DFT results

At the DFT-r2SCAN level, CuMn2Te2 (space group P4mm) shows a B0 of 43 GPa.

At the DFT-r2SCAN level, YFeCo3Ni (space group P-6m2) shows a maximum local magnetic moment of 2.78 μ_B, a volume magnetization μ0M of 1.07 T, a magnitude of the spin polarization at the Fermi level of 72 % and an E(lowest non-FM order) − E(FM) of 29 meV per magnetic atom.

According to r²SCAN+U, Ba2NiPdO5 (space group P-1) has a formation energy per atom of -1.88 eV per atom.

At the DFT-r2SCAN level, CoRh2 (space group P6_3/mmc) shows a formation energy per atom of 0.01 eV per atom.

According to PET-OMat, harmonic, on a structure that the potential relaxed and DFT didn't, BaGdO (space group P4/nmm) has a minimum optical mode frequency at Γ from a machine-learning force field (MLFF, imaginary modes negative) of 9 cm⁻¹, a MLIP highest zone-center phonon frequency without the non-analytical correction of 425 cm⁻¹, a lowest vibrational wavenumber among modes that double the unit cell (machine-learned force field, negative when imaginary) of 4 cm⁻¹, a MLIP minimum phonon frequency ω_min (negative if imaginary, otherwise 0) of 0 cm⁻¹, a maximum phonon frequency (machine-learning potential) of 497 cm⁻¹ and a ⟨ωph⟩ (ML potential) of 168 cm⁻¹.

At the DFT-r2SCAN level, Sr3La2As4 (space group Cmcm) shows a calculated VBM–CBM gap of 0.84 eV.

At the r²SCAN+U level, SrMn(CO3)2 (space group P2_1) shows a maximum local magnetic moment of 4.23 μ_B, a volume magnetization μ0M of 0.00 T and an E(lowest non-FM order) − E(FM) of -4 meV per magnetic atom.

At the DFT-r2SCAN level, Sr3HfO5 (space group C2) shows a net spin moment of 0.00 μ_B/atom.

At the DFT-HSE06 level, cesium auride (space group F-43m) shows a calculated minimum direct band gap of 3.36 eV and a bandgap calculated with spin–orbit coupling (SOC) of 3.30 eV. Measurements on CsAu (Pm-3m) find a band gap of 2.5 eV.

According to DFT-r2SCAN, Fe2P-type Pt2Ge (space group P-62m) has a theoretical density of 16.55 g/cc, an energy relative to competing phases of 68 meV atom⁻¹, a cohesive energy of 5.44 eV per atom and a DOS at EF of 0.19 per eV per atom.

According to rev-vdW-DF2, nitrogen dioxide (space group P2_1/m) has a volume of 12.5 Å³ per atom. Measurements on NO2 (P21/c) find a volume of 13.54 Å³/atom (228 K, diffraction).

At the DFT-r2SCAN level, Li3Pd2Ga4 (space group P-3m1) shows a theoretical density of 6.68 g/cc, an energy relative to competing phases of -1 meV atom⁻¹, a cohesive energy of 3.24 eV per atom and a DOS at EF of 0.23 per eV per atom.

According to DFT-r2SCAN, ZrFe2Cu (space group R-3m) has a volume of 14.2 Å³ per atom.

At the r²SCAN+rVV10 level, Mn3Se2S (space group Cmc2_1) shows a formation energy per atom of -0.97 eV per atom.

At the r²SCAN+rVV10 level, Ta2SbO7 (space group Cc) shows a volume of 12.2 Å³ per atom.

At the r²SCAN+U level, Y2Ni2O5 (space group Pnma) shows a volume of 11.3 Å³ per atom.

At the DFT-r2SCAN level, Mn3PdC (space group Pm-3m) shows a calculated VBM–CBM gap of 0.00 eV.

At the r²SCAN+rVV10 level, MoNSeO7 (space group P-1) shows a calculated VBM–CBM gap of 1.96 eV.

According to r²SCAN+rVV10, Sc2SnO5 (space group P2_1/c) has a theoretical density of 5.33 g/cc, an energy relative to competing phases of 38 meV atom⁻¹ and a cohesive energy of 6.41 eV per atom.

At the r²SCAN+rVV10 level, GaGeTe (space group R-3m) shows a theoretical density of 5.39 g/cc and a cohesive energy of 3.48 eV per atom. Experimentally, it has a density of 5.46 g/cm³ (rhombohedral, calculated from lattice parameters, X-ray).

At the DFT-r2SCAN level, Ba2CuSe3 (space group P4/nmm) shows a formation energy per atom of -1.48 eV per atom.

According to r²SCAN+U, the (10-11) NaFe4In2SbO12 surface (space group R3) has a surface energy of 1.33 J/m^2.

At the r²SCAN+rVV10 level, WAl2As4 (space group Cm) shows a volume of 20.2 Å³ per atom.

According to DFT-HSE06, Sc2Zr2O7 (space group Amm2) has a calculated minimum direct band gap of 5.04 eV and a bandgap calculated with spin–orbit coupling (SOC) of 4.82 eV.

At the DFT-r2SCAN level, Co4Zn5 (space group I4/mmm) shows a B0 of 135 GPa.

At the DFT-r2SCAN level, CeAgSe2 (space group I4_1md) shows a theoretical density of 6.25 g/cc, an energy relative to competing phases of 56 meV atom⁻¹ and a cohesive energy of 4.38 eV per atom.

At the DFT-r2SCAN level, MgTcCN (space group R3m) shows a theoretical density of 6.24 g/cc, an energy relative to competing phases of 238 meV atom⁻¹ and a cohesive energy of 5.36 eV per atom.

According to r²SCAN+rVV10, nitronium nitrate (dinitrogen pentoxide) (space group P6_3/mmc) has a calculated minimum direct band gap of 1.78 eV.

According to DFT-r2SCAN, Ga2Ge (space group Pmna) has a net spin moment of 0.00 μ_B/atom.

At the DFT-r2SCAN level, FeNi2Pt2 (space group Cmmm) shows a B0 of 220 GPa.

At the DFT-r2SCAN level, ScZr3N5 (space group P2_1/m) shows a theoretical density of 5.44 g/cc, an energy relative to competing phases of 49 meV atom⁻¹ and a cohesive energy of 6.85 eV per atom.

According to PBEsol+DMFT at 600 K with a fixed double counting, paramagnetic, Co6GaGe (space group P-6m2) (double counting: fixed, bands: pbesol, kelvin: 600) has a DMFT bandgap Eg in the PM phase of 0.0 eV, a DMFT mass renormalization of 2.05, a γ_DMFT per f.u. of 86.9 mJ/(mol K²), a largest persistent on-site moment along one axis in the paramagnetic DMFT solution of 0.65 μ_B and a largest equal-time local moment ⟨m_z²⟩^(1/2) from dynamical mean-field theory (DMFT) of 1.54 μ_B.